{"compound": "NaMg2AlSeS3", "space_group": "Cm, #8", "system": "+2% equibiaxial strain in (010)", "method": "mTASK", "mean electron effective mass [m_e]": 0.46}
{"compound": "Mg2BeCd2HgSe6", "space_group": "Pm", "method": "DFT-PBEsol", "volume [Å³/atom]": 25}
{"compound": "C5H4N2O3Se2", "space_group": "P-1", "method": "r²SCAN+D4", "volume [Å³/atom]": 12}
{"compound": "Mn-Co-Ni compound MnCoNi14", "space_group": "Amm2, #38", "system": "-3.6% axial strain along [010] at fixed cross-section", "method": "MEAM (force field)", "energy relative to the unstrained cell [meV/atom]": 16.12, "uniaxial stress, positive in tension [GPa]": -13.91}
{"compound": "strontium aluminum hafnium oxide (SrAl2HfO6)", "space_group": "P-6m2, #187", "method": "PET-OMat-S (machine-learned potential)", "lowest optical phonon at the zone centre (negative if imaginary) [cm⁻¹]": -327.4}
{"compound": "sodium copper chloride (Na2CuCl3)", "space_group": "I4/mmm, #139", "method": "MACE-MPA-0 (machine-learned potential)", "formation energy [eV/atom]": -1.4}
{"compound": "Ba2CoB2O6", "space_group": "R-3m", "method": "DFT (LDA)", "net magnetic moment [μB/atom]": 0.3}
{"compound": "MgSc2TiO", "space_group": "P4/mmm", "method": "DFT (r2SCAN)", "volume [Å³/atom]": 17}
{"compound": "Sb2AsS2", "space_group": "C2/m, #12", "system": "+4.5% equibiaxial strain in (100)", "method": "optPBE-vdW", "theoretical band gap [eV]": 0.5}
{"compound": "WMo2S2Se2Te2", "space_group": "P3m1, #156", "system": "-2% equibiaxial strain in (0001)", "method": "rVV10", "energy relative to the unstrained cell [meV/atom]": 11.69, "mean in-plane stress, positive in tension [GPa]": -4.167}
{"compound": "Ag3NO3Se", "space_group": "R3c, #161", "method": "DFT (r2SCAN)", "hole mass (harmonic mean over directions) [m_e]": 1.542}
{"compound": "MnW3Co8", "space_group": "P-4m2", "method": "DFT-PBEsol", "formation energy [eV/atom]": 0.0}
{"compound": "Sn4Pb2S3Te3", "space_group": "Pm", "method": "DFT-PBEsol", "volume [Å³/atom]": 28}
{"compound": "yttrium cobalt aluminum silicide (Y3CoAl3Si2)", "space_group": "P-62m, #189", "system": "strained +4.5% in shear between [0001] and [1-100]", "method": "PBEsol+DMFT", "largest lasting moment of a d shell in the paramagnet [μB]": 0.099, "largest instantaneous moment of a d shell [μB]": 1.409, "mass enhancement of the quasiparticles": 1.098}
{"compound": "C10H12Br2CuN4O2", "space_group": "P-1, #2", "method": "PBEsol+SOC", "largest spin moment on one atom [μB]": 0.459, "largest orbital moment on one atom, in size [μB]": 0.012}
{"compound": "C10H8N2S2", "space_group": "P21/c, #14", "system": "under 6 GPa pressure", "method": "rVV10", "volume [Å³/atom]": 9, "measured": "C10H8N2S2 (P21/c) at ambient pressure: volume 10.94 Å³/atom (153 K, diffraction)"}
{"compound": "Y-Ag-Al compound YAgAl", "space_group": "Imm2, #44", "method": "DFT (r2SCAN)", "theoretical band gap [eV]": 0.0}
{"compound": "C26H16O2", "space_group": "P21/c, #14", "method": "OFR2", "theoretical band gap [eV]": 1.9}
{"compound": "Co-Ga-Al compound Co3Ga2Al2", "space_group": "R-3m, #166", "method": "MS2", "theoretical band gap [eV]": 0.0}
{"compound": "wurtzite-stannite MgCu2SiSe4", "method": "DFT-PBEsol", "volume [Å³/atom]": 22, "measured": "volume 21.98 Å³/atom (293 K, diffraction)"}
{"compound": "Mn-Rh compound Mn3Rh", "space_group": "P-4m2, #115", "system": "strained +5.4% in shear between [001] and [110]", "method": "DFT-PBEsol", "density of states within about 0.4 eV of the Fermi level [states/eV per atom]": 1.105, "largest spin moment on one atom [μB]": 2.040, "energy relative to the unstrained cell [meV/atom]": 17.14, "shear stress [GPa]": 8.558, "measured": "unstrained Mn3Rh (cubic, Pm-3m): ordered moment 3.5 μB (for Mn, 4.2 K)"}
{"compound": "strontium silver sulfide (SrAg2S2)", "space_group": "I41/amd, #141", "method": "hybrid DFT (HSE06)", "volume [Å³/atom]": 24}
{"compound": "Sc-Ru-Ir compound Sc4RuIr", "space_group": "I422, #97", "system": "under 4 GPa pressure", "method": "hybrid DFT (HSE06)", "elastic constant C33 [GPa]": 241.0, "elastic constant C44 [GPa]": 14.31, "Poisson's ratio (Hill average)": 0.376, "longitudinal speed of sound in a polycrystal [km/s]": 4.962, "transverse speed of sound in a polycrystal [km/s]": 2.215, "elastic Debye temperature [K]": 277.3}
{"compound": "titanium selenide (Ti2Se3)", "space_group": "R-3m, #166", "system": "[11-20] axis strained uniaxially by +2%", "method": "r²SCAN+rVV10", "density of states within about 0.2 eV of the Fermi level [states/eV per atom]": 0.735, "energy relative to the unstrained cell [meV/atom]": 2.574, "uniaxial stress, positive in tension [GPa]": 2.143}
{"compound": "AgCuMgSiS4", "space_group": "I-4", "method": "PET-OMAD-S+D3(BJ) (machine-learned potential)", "shear modulus (Hill average) [GPa]": 20.09, "Young's modulus (Hill average) [GPa]": 55.69, "elastic constant C11 [GPa]": 103.3, "elastic constant C12 [GPa]": 74.98, "elastic constant C13 [GPa]": 71.47, "elastic constant C33 [GPa]": 91.15}
{"compound": "Lu-Bi compound LuBi", "space_group": "Pm-3m, #221", "method": "DFT (r2SCAN)", "volume [Å³/atom]": 28}
{"compound": "Co-Pt-Zn compound CoPt4Zn", "space_group": "P4/mmm, #123", "method": "hybrid DFT (HSE06)", "theoretical band gap [eV]": 0.0}
{"compound": "Co-Ni-Pt compound CoNiPt2", "space_group": "Pmm2, #25", "method": "PBEsol+DMFT", "theoretical band gap [eV]": 0.0}
{"compound": "Y4Sc3GaO12", "space_group": "P-1", "method": "DFT-PBEsol", "volume [Å³/atom]": 12}
{"compound": "silver gold cadmium oxide (Ag3AuCd2O8)", "space_group": "P-1, #2", "method": "DFT (r2SCAN)", "volume [Å³/atom]": 13}
{"compound": "Mo4AuGeC2", "space_group": "P-6m2, #187", "method": "r²SCAN+SOC", "density of states within about 0.2 eV of the Fermi level [states/eV per atom]": 0.542}
{"compound": "MnFeGa", "space_group": "Pnma", "method": "hybrid DFT (HSE06)", "density of states within about 0.4 eV of the Fermi level [states/eV per atom]": 0.313, "spin polarisation near the Fermi level [%]": -7.85, "largest spin moment on one atom [μB]": 3.966}